compound  space group  case  observed  method  remark  result
AgPt2Se3  P-3m1  -  -  a photovoltaic cell's simulation (drift-diffusion, with HSE06's gap and AMSET on r2SCAN's bands)  -  PCE under a 520 nm laser 2.8 %; FF (laser, λ = 520 nm) 47 %; Jsc/Pin (520 nm laser) 418 mA/W; Voc under 520 nm laser irradiation 0.14 V
Ca2V3O8  C2/m  -  -  G0W0 from HSE06  -  minimum direct quasiparticle gap within a single spin channel (G_0W_0, HSE06 starting point) 3.12 eV; CBM spin splitting ΔE_CBM (G₀W₀/HSE06) 0.49 eV; bandgap from single-shot GW on top of HSE06 2.86 eV; VBM spin splitting (G0W0, HSE06 starting point) 1.82 eV
Mn3Fe4(100) surface  I4/mmm  -  -  r2SCAN  -  work function Φ 3.72 eV
Mg6VO8  Fm-3m  -  -  r2SCAN+U  -  average volume per atom 9.9 A^3/atom
hafnium diarsenide (HfAs2)  Pnma  -  -  G0W0 from HSE06 with spin-orbit coupling  -  signed inversion gap at the G0W0 level (negative when bands are inverted) 0.16 eV; G₀W₀ margin of the topological class 0.16 eV
Li4SeO5  C2/c  -  -  HSE06  -  calculated min. direct gap 5.10 eV; ρ_calc 3.22 g/cm3; E_hull (compound itself excluded from the hull) -19 meV atom⁻¹
Bi3Ir3O11(111) surface  Pn-3  -  -  r2SCAN  -  surface energy σ 1.33 J m-2
HfNbC2  R-3m  -  -  r2SCAN  -  modulus of rigidity 208 GPa; Young's modulus E 500 GPa
Heusler Co2FeGe  Fm-3m  -  formation enthalpy = -46 kJ/mol (give or take 0.022, at 298 K, by direct synthesis calorimetry)  PBEsol  -  formation energy per atom -0.18 eV/atom
strontium disulfide (SrS2)  I4/mcm  (112) surface  -  r2SCAN+rVV10  -  surface energy σ 0.72 J m-2
3R-copper indium oxide  -  -  -  r2SCAN  -  ρ_calc 6.39 g/cm3; E_hull (compound itself excluded from the hull) 21 meV atom⁻¹; cohesive energy (E_coh) 4.32 eV/atom
Ni2O(PO4)  I41/amd  -  -  r2SCAN  the magnetic order is undecided  highest magnetic moment on any atom 1.40 μ_B; saturation magnetic polarisation Js 0.00 T; absolute value of the spin polarization at EF 0.00 %; energy of the lowest non-ferromagnetic order relative to the ferromagnetic state -6 meV per magnetic atom
Ba2Zr7O16  R-3  -  -  r2SCAN  -  formation energy per atom -3.65 eV/atom
LaTi6O12  C2/m  -  -  r2SCAN  -  K0 134 GPa
CaCu3Ge4O12  Im-3  -  -  r2SCAN+U+rVV10  -  K0 241 GPa
Na3PdIn3O8  R-3m  (01-12) surface  -  r2SCAN  -  surface energy σ 0.91 J m-2
Sr2ZnS3  Pnma  -  -  r2SCAN+rVV10  -  modulus of rigidity 33 GPa; Young's modulus E 83 GPa
SrH2Cl4  Fddd  -  -  HSE06  -  calculated min. direct gap 7.01 eV
Cu2SiSe3(021) surface  Cc  -  -  r2SCAN  may be polar  surface energy σ 0.42 J m-2
ordered Mg0.5Cd0.5Se  Pmn2_1  -  -  r2SCAN+rVV10  -  magnetic moment per atom 0.00 μ_B/atom
YMn4P2  P4_2/mnm  -  -  r2SCAN  -  modulus of rigidity 78 GPa; Young's modulus E 181 GPa
MgGa2Se2S2  R-3m  -  -  HSE06  -  calculated min. direct gap 2.38 eV; calculated band gap with SOC 2.33 eV
Pd4B  C2/c  -  -  r2SCAN  -  magnetic moment per atom 0.00 μ_B/atom
Mn2V3O8  Pca2_1  -  -  r2SCAN+U  -  K0 139 GPa